MgNb2O5 (Cmcm) / MACE-MPA-0 (machine-learned potential) / mean atomic volume: 13 A^3/atom
ordered Ca$_{0.5}$Ba$_{0.5}$PTe$_{1.5}$Se$_{1.5}$ (P1) / r²SCAN+D3(BJ) / mean atomic volume: 30 A^3/atom
Ni2PtAl3 (P3m1), -0.5% biaxial strain in the (10-10) plane / DFT (r2SCAN) / mean atomic volume: 13 A^3/atom
Cr3Si-type Mo$_3$Pt / mBEEF / mean atomic volume: 15 A^3/atom [observed: volume 15.50 Å³/atom (diffraction)]